First-principles data

CaMnF6 (P312) by DFT-r2SCAN -> density 3.208 g/cm³, mean distance to the nearest neighbour 1.869 Å, lattice constant a 5.069 Å, lattice constant c 4.863 Å, shortest distance from Mn to another atom 1.812 Å [lab value: CaMnF6 (LiSbF6 type, R-3): density 3.07 g/cm³ (powder, X-ray density)]
Nb11Mo (Cmmm) by PET-OMat-S (machine-learned potential) -> volume 18 Å³ per atom
FePtPd2 (P3m1), spins up-up-down-down by DFT-PBEsol -> mean distance to the nearest neighbour 2.623 Å
CsLaS2 (R-3m) by DFT-PBEsol (remark: doubtful) -> hole mass (harmonic mean over directions) 0.763 m_e
LaPtSbO6 (P312) by DFT-r2SCAN -> calculated band gap 2.7 eV
Ti3Sn (Pm-3m), -1.2% biaxial strain in the (110) plane by MS-B86bl -> volume 18 Å³ per atom
Ge5Si2 (R3m), at 1.5 GPa by Tersoff (force field) -> volume 21 Å³ per atom
Mn2Ta2CSi2 (I4/mmm) by DFT-HSE06 (remark: doubtful; without LO-TO splitting) -> top optical phonon 812 cm⁻¹
LiIrNiGa (F-43m) by PET-OMat-S (machine-learned potential) -> volume 12 Å³ per atom
C6H14N2O10 (P-1) by HSE06+D3(BJ) -> volume 8 Å³ per atom [lab value: volume 8.50 Å³/atom (93 K, diffraction)]
CsCdInCl6 (P312) by PET-MAD-S 1.6+D3(BJ) (machine-learned potential) -> volume 33 Å³ per atom
MnCo2PtNi4 (P4/mmm) by DFT-r2SCAN -> transverse speed of sound in a polycrystal 2.619 km/s, elastic Debye temperature 385.7 K
K2MgZrSe3S (C2/m), C2/m order with 50% unlike pairs by DFT-PBEsol -> volume 25 Å³ per atom
C10H8ClN3 (P-1) by mBEEF (remark: doubtful) -> hole mass (harmonic mean over directions) 4.486 m_e
UZn2P2O10 (C2/m) by PET-OMat-S (machine-learned potential) (remark: without LO-TO splitting) -> top optical phonon 1046 cm⁻¹
Ti2Pt8Zn3InGa2 (I4/mmm) by PET-OMat-S (machine-learned potential) -> shear modulus (Hill average) 53.95 GPa, Young's modulus (Hill average) 146.3 GPa, elastic constant C11 302.4 GPa, elastic constant C12 79.32 GPa, elastic constant C13 127.8 GPa, elastic constant C33 250.2 GPa
AuCuTe (Cmcm) by SOGGA11 -> calculated band gap 0.0 eV
RbSnBi (P63mc) by N12 -> energy of formation -0.2 eV per atom
YCuSi (P4/nmm), at 6 GPa by DFT-HSE06 -> density of states within about 0.2 eV of the Fermi level 0.257 states/eV per atom
Cs2LiRhF6 (P-3m1) by DFT-PBEsol -> energy of formation -2.4 eV per atom
Lu6Se5 (C2/m), +1.6% biaxial strain in the (001) plane, other dimensions held by SOGGA -> density of states within about 0.4 eV of the Fermi level 0.571 states/eV per atom
Ta2MnPd9 (I4/mmm), +2.4% uniaxial strain along [100] by DFT-r2SCAN (remark: not the ground state) -> volume 15 Å³ per atom
LaInGeN2O2 (P3m1) by DD-RSH-CAM -> calculated band gap 2.2 eV
Zn5SeTe4 (I-4m2) by MACE-MPA-0 (machine-learned potential) -> volume 29 Å³ per atom